r2SCAN meta-GGA run on BaMg₂(PO₄)₂ in R3̄, no. 148 finished: density = 3.97 g/cm³, energy above competing phases = -12 meV/atom, cohesive energy = 5.66 eV/atom
r2SCAN meta-GGA run on HgF₂ in I4₁/amd, no. 141 finished: energy of formation = -1.52 eV/atom; vs experiment: HgF2 (fluorite (C1), Fm-3m): formation enthalpy = -422.6 kJ/mol (298.15 K)
DD-r²SCANH with spin-orbit coupling run on demicheleite-(I) (BiSI) in Pnma, no. 62 finished: computed band gap = 1.82 eV; vs experiment: band gap = 1.63 eV (band-edge photoluminescence peak at room temperature)
r²SCAN+U run on Cs₃Co₄O₈ in P1, no. 1 finished: volume = 18.6 Å³/atom
r2SCAN meta-GGA run on CaUH5 in P4/mmm finished: volume = 10.7 Å³/atom
r2SCAN meta-GGA run on ScTc₂Si in Cmcm, no. 63 finished: volume = 15.4 Å³/atom
r²SCAN+U run on AgCrF₃ in P1̄, no. 2 finished: energy of formation = -2.08 eV/atom
r2SCAN meta-GGA run on Li₅Sn in Cmmm, no. 65 finished: volume = 18.4 Å³/atom
DFT (PBE) run on LiVO2 in Cm finished: density = 4.34 g/cm³, energy above competing phases = -24 meV/atom, cohesive energy = 5.59 eV/atom; vs experiment: LiVO2 (R-3m): density = 4.4 g/cm³
r²SCAN+U run on FeB₂O₃F₂ in Cm, no. 8 (remark: the magnetic order is undecided) finished: largest atomic moment = 3.44 μB, magnetisation = 0.00 T, lead of parallel spins over the best other order = 0.0 meV per magnetic atom
r2SCAN meta-GGA run on Li₂TlN in Fm3̄m, no. 225 finished: computed band gap = 0.00 eV
DFT (PBE) run on InBr₃ in C2/m, no. 12 finished: computed least direct gap = 2.69 eV
PBEsol+DMFT at 600 K run on MnSiF₆ in P6₃/m, no. 176, double counting: following, kelvin: 600 finished: magnetic ions' share of the states at the poorer edge of the gap by DMFT, taken as 0 if there is no gap or a wide band sets it = 0.0 %
r2SCAN meta-GGA run on Os₃Ir₂Cu₃ in P6̄m2, no. 187 finished: energy of formation = 0.04 eV/atom
r²SCAN+rVV10 run on BiCdO2Cl in P21/m finished: density = 6.97 g/cm³, energy above competing phases = -7 meV/atom, cohesive energy = 3.61 eV/atom
r2SCAN meta-GGA run on Sc2CrFeSi2 in P21/m, no spin finished: volume = 15.1 Å³/atom
r2SCAN meta-GGA run on LiCaC₂N in C2/m, no. 12 finished: energy of formation = -0.52 eV/atom
r2SCAN meta-GGA run on Ag₄SiO₄ in I4̄m2, no. 119 finished: net moment = 0.00 μB/atom
r²SCAN+D4 run on Ac₃ScTe₆ in R3̄c, no. 167 finished: density = 7.18 g/cm³, energy above competing phases = 70 meV/atom
r²SCAN+rVV10 run on Hf₂BCl₂ in P3̄m1, no. 164 finished: net moment = 0.00 μB/atom
r2SCAN meta-GGA run on Li₂BaTiO₄ in I4̄2m, no. 121 finished: energy of formation = -2.87 eV/atom
r²SCAN+U run on CoSnO₃ in R3̄, no. 148 finished: largest atomic moment = 2.61 μB, magnetisation = 0.00 T, lead of parallel spins over the best other order = -4 meV per magnetic atom
r²SCAN0 run on KPF₆ in I4/m, no. 87 finished: energy of formation = -3.10 eV/atom; vs experiment: KPF6 (phase not stated): formation enthalpy = -2337 kJ/mol
r²SCAN+rVV10 run on Rb₃TlBr₆ in R3̄c, no. 167 finished: computed least direct gap = 1.47 eV
r2SCAN meta-GGA run on Fe₅Ir₃ in Im3̄m, no. 229 finished: lead of parallel spins with both orders on one structure = 70.2 meV per magnetic atom, change of the lead of parallel spins for each 1% more volume = 1.92 meV per magnetic atom, excess volume of parallel spins over the opposed order = 0.97 %, size of the moments with parallel spins over that in the opposed order = 1.19
r²SCAN+rVV10 run on Na₂CuBe₃As₃ in Imm2, no. 44 finished: density = 4.13 g/cm³, energy above competing phases = 91 meV/atom, cohesive energy = 3.34 eV/atom
r2SCAN meta-GGA run on Bi₂CuMnO₆ in P1, no. 1 finished: density = 8.72 g/cm³, energy above competing phases = 45 meV/atom, cohesive energy = 4.24 eV/atom
r2SCAN meta-GGA run on K₂HgSnTe₄ in I4̄2m, no. 121 finished: energy of formation = -0.70 eV/atom
HSE06 hybrid DFT run on LiCuThSe3 in Cmcm finished: energy of formation = -1.39 eV/atom
r²SCAN+rVV10 run on Ta2TeS4 in P-3m1 finished: volume = 21.8 Å³/atom
r²SCANh run on Ra₂TeF₂ in P3̄m1, no. 164 finished: computed band gap = 2.75 eV
r²SCANh run on ScAlP₂ in I4̄2d, no. 122 finished: computed band gap = 2.21 eV